Calculated properties

Within SevenNet-0 (machine-learned potential), ZnSiO<sub>3</sub> (space group Imm2) is found to have an E<sub>f</sub> of -2.07 eV atom⁻¹. Measurements on ZnSiO3 (phase not stated) find a formation enthalpy of -2.612 eV/atom (298 K).
Within DFT (LDA), TiSiO<sub>4</sub> (space group I4<sub>1</sub>md) (remark: doubtful: it includes the strain energy of another functional's geometry) is found to have an E<sub>f</sub> of -3.14 eV atom⁻¹.
Within PBE+D3, Al2In2P3As (space group Amm2) (remark: doubtful: it includes the strain energy of another functional's geometry) is found to have an E<sub>f</sub> of -0.40 eV atom⁻¹.
HfTi2Nb3N6 (space group Pmm2) was studied in DFT (r2SCAN), where its E<sub>f</sub> equals -1.53 eV atom⁻¹.
Hg2Zn4Se5Te (space group P3m1) was studied in r2SCAN+D3(BJ) (remark: doubtful: it includes the strain energy of another functional's geometry), where its E<sub>f</sub> equals -0.56 eV atom⁻¹.
Within DFT (LDA), a 2D sheet of Zn<sub>3</sub>Si<sub>2</sub>GeS<sub>9</sub> is found to have an E<sub>f</sub> of -0.58 eV atom⁻¹.
ordered In<sub>0.2</sub>Ga<sub>0.4</sub>Al<sub>0.4</sub>Sb<sub>0.4</sub>As<sub>0.6</sub> (space group Cm) was studied in DFT (LDA), where its E<sub>f</sub> equals -0.27 eV atom⁻¹.
Li<sub>4</sub>GeS<sub>3</sub>O (space group Cmc2<sub>1</sub>) was studied in rSCAN (remark: doubtful: it includes the strain energy of another functional's geometry), where its E<sub>f</sub> equals -1.40 eV atom⁻¹.
Within WC, cubic CsSnCl3 (space group Pm-3m) (remark: doubtful: it includes the strain energy of another functional's geometry) is found to have an E<sub>f</sub> of -1.48 eV atom⁻¹.
Within DFT-PBEsol, BaPbLaPO6 (space group F-43m) is found to have an E<sub>f</sub> of -2.46 eV atom⁻¹.
Within PET-OMAD-S (machine-learned potential), Y<sub>2</sub>AlSc<sub>4</sub>N<sub>7</sub> (space group C2/m) is found to have an E<sub>f</sub> of -1.81 eV atom⁻¹.
Within r2SCAN+rVV10, a 2D sheet of ordered In<sub>0.75</sub>Ga<sub>0.25</sub>Se<sub>0.75</sub>S<sub>0.25</sub> (space group Pm) (1-layer-thick film) is found to have an E<sub>f</sub> of -0.62 eV atom⁻¹.
Within PET-MAD-S 1.6 (machine-learned potential), zinc-blende GaSb is found to have an E<sub>f</sub> of -0.24 eV atom⁻¹. Experiment gives it a formation enthalpy of -41.9 kJ/mol, or -0.217 eV per atom.
CrVO<sub>4</sub> (space group I4<sub>1</sub>md) was studied in DFT-PBE, where its E<sub>f</sub> equals -2.17 eV atom⁻¹.
Ni<sub>2</sub>RhTe<sub>4</sub> (space group C2/m) was studied in DFT-PBEsol, where its E<sub>f</sub> equals -0.30 eV atom⁻¹.
Within DFT-PBE, LaNi2Ge2 (space group I4/mmm) (remark: doubtful: it includes the strain energy of another functional's geometry) is found to have an E<sub>f</sub> of -0.68 eV atom⁻¹.